| formula | symmetry | system | experiment | theory | result |
|---|---|---|---|---|---|
| Na15SrO(CN2)7(OH) | No. 8 | - | - | r²SCAN+rVV10 | ΔHf -0.76 eV atom⁻¹ |
| Yb5(PO4)3(OH) | No. 173 | - | - | the Hubbard-I limit (on PBEsol, with multiplets scaled to measurement) | Hubbard-I f-ion valence 2 |
| MgBeTe2 | No. 122 | - | - | r²SCAN+rVV10 | V/N 27.5 Å³ per atom |
| Be2AsBr(100) slab | No. 122 | - | - | r²SCAN+rVV10 | surface formation energy 0.67 J m⁻² |
| Pd6Cu3Al(010) slab | No. 11 | - | - | RPBE | DFT-RPBE adsorption energy E_ads of H -0.31 eV; RPBE Ead(CO) -1.47 eV; RPBE adsorption energy of H relative to that of CO 1.16 eV |
| rock-salt BaO | Fm-3m | - | - | r2SCAN meta-GGA | net magnetic moment μ 0.00 μB per atom |
| La2Al2B9 | No. 139 | - | - | GGA-PBEsol | mass density 4.56 g/cm³; E_compound − E_competing phases 32 meV per atom; density of states at the Fermi energy 0.20 per eV per atom |
| IrSn2 | No. 64 | elements: metals | - | r2SCAN meta-GGA | formation energy of the most stable exchange antisite pair 3.15 eV |
| Te4S5(100) slab | No. 5 | - | - | r²SCAN+rVV10 | surface formation energy 0.19 J m⁻² |
| Nb2InC | Cmcm | - | Nb2InC (P63/mmc): band gap = 0 eV (a metal, no gap) | r2SCAN meta-GGA | calculated E_gap 0.00 eV |
| Na3Ti14N18 | No. 162 | - | - | r2SCAN meta-GGA | mass density 4.51 g/cm³; E_compound − E_competing phases 41 meV per atom; density of states at the Fermi energy 0.27 per eV per atom |
| Sn5O6 | No. 14 | ion: O, by: vacancy, directions: 1 | - | r²SCAN+rVV10 (on a learned potential's structures, which DFT didn't relax again where its forces were small, with any size correction from that potential's own relaxations) | O vacancy migration barrier along the lowest-energy path 0.75 eV |